Calculated properties

[HSE06+D3(BJ)] VWS₃Se (space group P3m1), pressurized to 2 GPa: calculated bandgap energy = 0.00 eV
[hybrid DFT (HSE06)] K5Br4I (space group C2/m), on the lattice of Tl5Br4I: calculated bandgap energy = 4.93 eV
[optB88-vdW] post-perovskite MgGeO3 (space group Cmcm), +0.5% biaxial strain in the (001) plane: calculated bandgap energy = 2.69 eV; vs lab value: unstrained MgGeO3 (Pbca): optical gap 5.68 eV (polycrystal, 295 K, diffuse reflectance)
[DFT (PBEsol)] intermetallic FeCoPt₂Ni₂ (space group P-6m2), pressurized to 6 GPa: calculated bandgap energy = 0.00 eV
[hybrid DFT (HSE06)] NbAs₂ (niobium diarsenide) (space group C2/m), initial structure: C2: calculated bandgap energy = 0.00 eV; vs lab value: band gap 0 eV (a metal, no gap)
[HISS] tungsten molybdenum sulfide WMo₂S₆, sheet, +3% in-plane biaxial strain: calculated bandgap energy = 1.48 eV
[N12] Sc₃Se₂S₂ (space group C2/m): calculated bandgap energy = 0.00 eV
[evGW0@r2SCAN] indium gallium aluminum antimonide InGaAlSb₃ (space group Cm) (remark: doubtful: the k-mesh, or the interpolation on it, may be too coarse): calculated bandgap energy = 1.20 eV